{"formula": "alpha-lithium antimonide", "xc": "r2SCAN", "average volume per atom [Å³/atom]": 19.7, "measured": "volume = 19.88 Å³/atom (diffraction)"}